Computed values

In₇P₄As₃ [R3m, rhombohedral] by DFT (PBEsol) → softest optical mode frequency at q = 0 (negative if unstable) 26.70 1/cm
HfSn₂Se₆ [C2/m, monoclinic], at the lattice parameters of TiSn₂Se₆ by HSE06 hybrid DFT → calculated Eg (direct) 1.192 eV
beta-zirconium monosilicide [Cmcm, orthorhombic], biaxially strained by +3% in the (010) plane by HSE06 hybrid DFT → volume per atom 18.3 A^3/atom [experiment: unstrained ZrSi (Cmcm): volume 17.49 Å³/atom (diffraction)]
PtPdSi [P4/nmm, tetragonal] by DFT (PBEsol) → volume per atom 14.3 A^3/atom
cadmium cyanamide [R3̄m, rhombohedral] by r2SCAN+D3(BJ) → volume per atom 13.1 A^3/atom [experiment: volume 13.10 Å³/atom (diffraction)]
ordered In₀.₂₅Al₀.₇₅P₀.₇₅As₀.₂₅ [Amm2, orthorhombic], pressurized to 1 GPa by r2SCAN meta-GGA (remark: without LO-TO splitting) → highest optical phonon frequency at Γ 424 1/cm
MgZr₄InC₂ [P6̄m2, hexagonal] by r2SCAN+rVV10 → average DOS within approximately ±0.2 eV of the Fermi level 0.542 states/eV per atom
potassium hydrosulfide [P2₁/m, monoclinic], (001)-plane biaxial strain: +2.4%, cell clamped out of plane by r2SCAN meta-GGA → strain energy per atom 3.264 meV per atom, ⟨σ∥⟩ (tension positive) 0.876 GPa
Mn₄GaC [I422, tetragonal] by HSE06 hybrid DFT (remark: not the ground state; doubtful) → calculated band-gap energy 0.00 eV
alpha-gallium nitride, biaxially strained by +3% in the (101̄0) plane by PBE0 → volume per atom 11.8 A^3/atom [experiment: unstrained GaN (P63mc): volume 11.52 Å³/atom (diffraction)]
Cd₃Ga₂ [P3̄m1, trigonal], at the lattice parameters of Ag₃Ga₂ by PET-OMat-S (machine-learned potential) (remark: without LO-TO splitting) → highest optical phonon frequency at Γ 214 1/cm
TaRhPb [F4̄3m, cubic] by DFT-LDA → bulk elastic modulus 179 GPa
InGaAl₄P₂Sb₄ [Cm, monoclinic] by GAM → bulk elastic modulus 50 GPa
Cu4ZrS4 [I-42m] by r2SCAN meta-GGA → average electron effective mass 0.82 m_0
MgB₂C₂ [Pnnm, orthorhombic], strained +5.4% in shear between [010] and [001] by SCAN0 → calculated Eg (direct) 3.482 eV
YScIn2N4 [P2/m] by TM (remark: doubtful) → reciprocal of the direction-averaged inverse hole effective mass 0.429 m_0